Calculated properties

TiV₄W in F-43m, (001) in-plane biaxial strain of +2%, no out-of-plane cell relaxation | HSEsol (remark: doubtful: the cells may differ in a second way, such as a distortion that only some of them made, so their differences needn't come from the stated change) | density of states within about 0.2 eV of the Fermi level: 0.747 states/eV per atom | energy relative to the unstrained cell: 8.503 meV/atom | mean in-plane stress, positive in tension: 7.140 GPa
MgGaAlSe₂Te₂ in C2 | PBEsol | formation energy: -0.66 eV per atom
SrLaAuSTe2 in Cmcm, +1.6% biaxial strain in the (001) plane | PET-OMat-S (machine-learned potential) | energy relative to the unstrained cell: 3.682 meV/atom | mean in-plane stress, positive in tension: 1.206 GPa
TeO3 in R-3c, +2.4% biaxial strain in the (0001) plane | HSE06 | computed band gap: 2.76 eV [experiment: unstrained TeO3 (VF3-type rhombohedral (phase I, beta-TeO3), R-3c): band gap 3.25 eV (powder)]
Ba₂AlAu in Amm2 | r²SCAN | electron-phonon coupling constant λ: 0.863 | electrons' mean free path at 300 K: 2.696 nm
LiTaN₂ in I-42d | PBEsol | formation energy: -1.05 eV per atom
Sr₂SnAgN in P4/mmm | HSE06 (remark: without LO-TO splitting) | highest zone-center phonon frequency: 334 cm⁻¹
CdZnTe₂ in Pmm2, (001) in-plane biaxial strain of +2%, no out-of-plane cell relaxation | RS-DDH | computed smallest direct gap: 1.542 eV
Li₂ReBr₄Cl₂ in P-1 | optB86b-vdW (remark: not the ground state) | net magnetic moment: 0.33 μB per atom
Mg₄SnS₄Te in R3m | HSE06 | computed band gap: 1.25 eV
BeCd₂Se₃ in P3m1 | PBEsol (remark: doubtful: two programs disagree under PBEsol) | lattice thermal conductivity along the c axis at 300 K: 2.473 W/(m K)
AgY2AsTe2 in I-4m2, on the lattice of AgIn2AsTe2 | r²SCAN | lowest optical phonon at the zone centre (negative if imaginary): -30.02 cm⁻¹
Pb6S2Te3Se in Amm2 | HSE06 | mean distance from Te to its 6 nearest neighbours: 3.208 Å
Zr₂Si (dizirconium silicide) in I4/mcm | LDA | volume: 18.4 Å³ per atom [experiment: volume 19.39 Å³/atom (diffraction)]
Ga₂S₃ (gallium(III) sulfide) in Fddd | r²SCAN | volume: 19.1 Å³ per atom [experiment: Ga2S3 (Cc): volume 21.34 Å³/atom (294 K, diffraction)]
MgSbO₂F in P2₁/m, ε_[001] = -2%, uniaxial | LDA | computed smallest direct gap: 3.703 eV
Ta₃MoCo₂ in Fmm2 | PET-OMat-S (machine-learned potential) | volume: 15.2 Å³ per atom
Y₂ScAg₃ in P4/mmm, at the lattice parameters of Y₂ScCu₃ | PBEsol | density of states within about 0.2 eV of the Fermi level: 0.723 states/eV per atom | Drude plasma energy (mean over directions): 5.147 eV | Drude plasma energy (in the basal plane): 5.459 eV | Drude plasma energy (along c): 4.458 eV | resistivity times mean free path, ρλ (mean over directions): 10.04 10⁻¹⁶ Ω m² | resistivity times mean free path, ρλ (in the basal plane): 9.060 10⁻¹⁶ Ω m²
CBrN in Pmmn, at 6 gigapascals | HSE06+D3 | longest distance from N to its first shell of neighbours: 1.155 Å | change in volume: -29.63 %
CaYRh₂ in Fm-3m | PBEsol+DMFT | largest lasting moment of a d shell in the paramagnet: 0.028 μB | largest instantaneous moment of a d shell: 1.081 μB | mass enhancement of the quasiparticles: 1.057
K2HgSnSe4 in I-42m, at 1 GPa | r²SCAN | lowest optical phonon at the zone centre (negative if imaginary): 36.44 cm⁻¹ | mean electronic relative permittivity: 5.956 | long-wavelength refractive index (mean over directions): 2.441 | birefringence (extraordinary less ordinary index): 0.480
HfTe₂ (hafnium ditelluride) in P-3m1, at 1 gigapascals | TASK (remark: doubtful: the gap is so narrow that the bands may be crossed or inverted) | computed smallest direct gap: 1.119 eV
SrRuNiO₆ in P312 | PBEsol+DMFT | largest lasting moment of a d shell in the paramagnet: 1.393 μB | largest instantaneous moment of a d shell: 2.073 μB
MgBeZn₂Te₄ in R3m, (10-10) in-plane biaxial strain of -2.4% | r²SCAN (remark: without LO-TO splitting) | highest zone-center phonon frequency: 485 cm⁻¹